PBEsol+SOC gives SnRuLa (P4/nmm, No. 129) a density of states within about 0.2 eV of the Fermi level of 0.988 states/eV per atom. r²SCAN+SOC predicts that AlPdTi (P63/mmc, No. 194) (ε_biax = +2% in the (0001) plane) has a density of states within about 0.2 eV of the Fermi level of 0.650 states/eV per atom, an energy relative to the unstrained cell of 9.722 meV/atom and a mean in-plane stress, positive in tension of 5.348 GPa. r2SCAN gives TiAg2Na2Se4 (C222, No. 21) a volume of 26.4 Å³/atom. PBEsol predicts that TaScO4 (P21/c, No. 14) has a long-wavelength refractive index (mean over directions) of 2.324. LDA predicts that wolframite-type WMgO4 (P2/c, No. 13) has a calculated band gap of 3.22 eV. In the lab, it shows a band gap of 4.95 eV (77 K, excitation threshold of thermally stimulated luminescence). PET-OMat-S+D3(BJ) (machine-learned potential) predicts that Hg2PI2 (P-1, No. 2) has a lowest optical phonon at the zone centre (negative if imaginary) of 27.28 cm⁻¹. GAM predicts that stannite-type SnZnCu2Se4 (uniaxially strained by -2.4% along [110]) has an energy relative to the unstrained cell of 3.088 meV/atom and a uniaxial stress, positive in tension of -1.558 GPa. r2SCAN predicts that GaRu2Ti3 (P4/mmm, No. 123) has a density of states within about 0.2 eV of the Fermi level of 0.615 states/eV per atom. r2SCAN predicts that VHfGe4 (C2/m, No. 12) has a volume of 16.3 Å³/atom. BEEF-vdW predicts that HgMgGe2As4 (I-4, No. 82) (uniaxially strained by +2.4% along [001]) has a calculated band gap of 0.00 eV. GFN1-xTB (tight binding) predicts that Si7C (Amm2, No. 38) (ε_biax = -2% in the (010) plane) has a volume of 18.6 Å³/atom. PBEsol+DMFT gives Al3MoZr4 (I4/mmm, No. 139) a calculated band gap of 0.00 eV. r2SCAN predicts that Al8Pt3Cu (Pm-3m, No. 221) has a volume of 16.8 Å³/atom. LDA predicts that Zn4ScEu (Pmmm, No. 47) has a magnetic moment of 1.15 μB/atom. MACE-MPA-0 (machine-learned potential) gives Hf2MgC (P63/mmc, No. 194) a lowest optical phonon at the zone centre (negative if imaginary) of 25.42 cm⁻¹. SCAN gives TaSi (I41md, No. 109) a formation energy of -0.07 eV/atom. LDA predicts that ordered Sn0.125Ge0.125Si0.75 (Cm, No. 8) has a volume of 21.3 Å³/atom. r²SCANh predicts that AuScS2 (R-3m, No. 166) has a calculated smallest direct gap of 2.956 eV. r2SCAN predicts that InBiZnS4 (Imma, No. 74) has an electron effective mass of 0.23 m_e. r2SCAN predicts that Co2YSiAs (I4mm, No. 107) has a magnetic moment of 0.29 μB/atom. DSH gives Cd2BaRb2O4 (C2/m, No. 12) a calculated band gap of 4.11 eV. r2SCAN gives Zn2Pb3S3Se2 (R-3m) a density of 7.207 g/cm³, a mean distance to the nearest neighbour of 2.779 Å, a lattice constant a of 3.999 Å, a lattice constant c of 50.24 Å and a mean distance from the Zn site to its 6 nearest neighbours of 2.677 Å. HSE06 gives MgScPdIn (F-43m) a bulk modulus of 82 GPa. PBEsol predicts that FeSr2O2F2 (I4/mmm, No. 139) (remark: without LO-TO splitting) has a highest zone-center phonon of 480 cm-1. PBEsol predicts that B2 ScZn (Pm-3m) has a lattice constant a of 3.304 Å, a density of 5.081 g/cm³ and a mean distance to the nearest neighbour of 2.861 Å. As measured, it has a = 3.35 Å (diffraction). MACE-MPA-0 (machine-learned potential) gives GaAl4As5 (I-4m2) a volume of 23.4 Å³/atom. GFN1-xTB (tight binding) gives In4GaP4Bi (Imm2, No. 44) a volume of 28.0 Å³/atom. HSE06+D3(BJ) predicts that AgNCO (P21/m, No. 11) has a calculated band gap of 4.46 eV. SevenNet-l3i5 (machine-learned potential) gives PtSi2 (Fm-3m) a volume of 16.2 Å³/atom. HISS+SOC gives Ta (Im-3m) (+2% uniaxial strain along [001]) a calculated band gap of 0.00 eV. Measurements on unstrained Ta (Im-3m) find a band gap of 0 eV (a metal, no gap). r2SCAN gives Hg5S2Se2Te (Imm2) a formation energy of -0.22 eV/atom. r2SCAN gives GeC (R-3m) (-1.5% biaxial strain in the (0001) plane) an energy relative to the unstrained cell of 8.503 meV/atom and a mean in-plane stress, positive in tension of -7.435 GPa.